Simulation summary

Within r2SCAN, Mo4W5 [C2/m, No. 12] is found to have an average volume per atom of 16 Å^3/atom.
Within LDA, CsVCl6 [F-43m] is found to have an average volume per atom of 26 Å^3/atom.
Zr3NiGe2Si2 [Pmm2, No. 25] (pressurized to 10 GPa) was studied in PBEsol, where its average volume per atom equals 16 Å^3/atom.
Within r²SCAN+D3(BJ), C36H30N4 [P-1] (remark: doubtful: the cell isn't fully relaxed) is found to have an average volume per atom of 10 Å^3/atom. Experiment gives it a volume of 10.29 Å³/atom (296 K, diffraction).
Mg3Mn3Se2Te4 [P3m1, No. 156] was studied in PBEsol, where its average volume per atom equals 30 Å^3/atom.
Pb3ZnTe4 [R-3m, No. 166] was studied in PET-MAD-S 1.6 (machine-learned potential), where its average volume per atom equals 32 Å^3/atom.
Within r²SCAN+rVV10, Sn3Si5C8 [P3m1] (at 0.5 GPa) is found to have an average volume per atom of 13 Å^3/atom.
Within PBEsol, UCo2Si2 [P4/nmm, No. 129] is found to have an average volume per atom of 14 Å^3/atom.
Within PBEsol, Hf5Pd [Cmmm, No. 65] (-0.5% strain applied along the [100] axis) is found to have an average volume per atom of 20 Å^3/atom.
Within PBEsol, CaIrSn2 [Cmcm, No. 63] is found to have an average volume per atom of 22 Å^3/atom.
Within MEAM (force field), Mn5Fe2Co3 [P4/mmm, No. 123] (under biaxial strain of -2% in the (100) plane) is found to have an average volume per atom of 12 Å^3/atom.
Within rVV10, C48H20Cl4 [P-1, No. 2] is found to have an average volume per atom of 10 Å^3/atom. In experiments on C48H20Cl4 (P-1), the volume is 10.75 Å³/atom (200 K, diffraction).
Within MACE-MPA-0 (machine-learned potential), InGa3Al2As2Sb4 [P1, No. 1] is found to have an average volume per atom of 29 Å^3/atom.
Within PBEsol, Ti2MoGe6 [C222, No. 21] (under biaxial strain of -1% in the (001) plane) is found to have an average volume per atom of 15 Å^3/atom.
Within HSE06, SrZrTi2O7 [C2, No. 5] is found to have an average volume per atom of 15 Å^3/atom.
Within rVV10, C16H4I4N4 [P-1, No. 2] is found to have an average volume per atom of 15 Å^3/atom.
B2 NiMn [Pm-3m] (-0.5% biaxial strain in the (001) plane) was studied in PBEsol, where its average volume per atom equals 12 Å^3/atom. In experiments on unstrained NiMn (Pm-3m), the volume is 13.23 Å³/atom (diffraction).
Within r2SCAN, Na2Cd2AsP [P-4m2] is found to have an average volume per atom of 22 Å^3/atom.
Within EAM (force field), FePd6Ni2 [Fmmm, No. 69] (under biaxial strain of +2.4% in the (001) plane) is found to have an average volume per atom of 14 Å^3/atom.
Within r2SCAN, gamma''-NbNi3 [I4/mmm, No. 139] (+2% strain applied along the [001] axis) is found to have an average volume per atom of 12 Å^3/atom. As measured, unstrained NbNi3 (I4/mmm) has a volume of 12.14 Å³/atom (diffraction).
Within vdW-DF2, SrSc2S3O [Cmc21] is found to have an average volume per atom of 21 Å^3/atom.
Within MACE-MPA-0 (machine-learned potential), CoCuIn [I4mm, No. 107] (pressurized to 8 GPa) is found to have an average volume per atom of 14 Å^3/atom.
Within r²SCAN+D3(BJ), C4H4N8 [P2_1/c, No. 14] (pressurized to 1.5 GPa) is found to have an average volume per atom of 9 Å^3/atom. In experiments on C4H4N8 (P21/c) at ambient pressure, the volume is 10.52 Å³/atom (293 K, diffraction).
Within PET-OMat-S (machine-learned potential), Hf3ZrC2S2 [P-6m2, No. 187] (P-6m2 atomic arrangement with 15% mixed pairs) is found to have an average volume per atom of 15 Å^3/atom.